{"compound": "YSc₃InN₅", "space_group": "R3m", "system": "(0001)-plane biaxial strain: +2.4%", "method": "GGA-PBEsol", "volume per atom [Å^3/atom]": 12.5}
{"compound": "lithium thioantimonate (Li₃SbS₄)", "space_group": "P4̄3m", "method": "LDA", "volume per atom [Å^3/atom]": 26.1}
{"compound": "Zr₂Hf₃", "space_group": "R3̄m", "method": "GGA-PBEsol", "ρ [g cm⁻³]": 11.10, "average nearest-neighbor distance [angstrom]": 2.974, "lattice constant a [angstrom]": 4.943, "lattice parameter c [angstrom]": 15.23, "Hf-site bond length averaged over the 14 nearest neighbours [angstrom]": 3.229}
{"compound": "GaAl", "space_group": "R-3m", "method": "GGA-PBEsol", "E_form [eV atom⁻¹]": 0.02}
{"compound": "MnFe₂", "space_group": "Fmmm", "system": "(010)-plane biaxial strain: -0.8%", "method": "MEAM (force field)", "strain-induced change in total energy [meV/atom]": 1.434, "average in-plane stress (tensile positive) [GPa]": -2.453}
{"compound": "CuZn₂GaSe₄", "space_group": "R3m", "system": "(0001)-plane biaxial strain: +2%", "method": "r²SCAN", "near-Fermi-level density of states (DOS, window half-width ≈ 0.2 eV) [states/eV per atom]": 0.250, "strain-induced change in total energy [meV/atom]": 7.181, "average in-plane stress (tensile positive) [GPa]": 2.447}
{"compound": "tantalum phosphide (TaP)", "space_group": "P6₃/mmc", "system": "at a pressure of 7.5 GPa", "method": "MACE-MPA-0 (machine-learned potential)", "volume per atom [Å^3/atom]": 14.9}
{"compound": "wurtzite ZnTe", "space_group": "P63mc", "system": "at 4 GPa", "method": "GGA-PBEsol", "volume per atom [Å^3/atom]": 26.1, "measured": "ZnTe (P63mc) at ambient pressure: volume 27.59 Å³/atom (diffraction)"}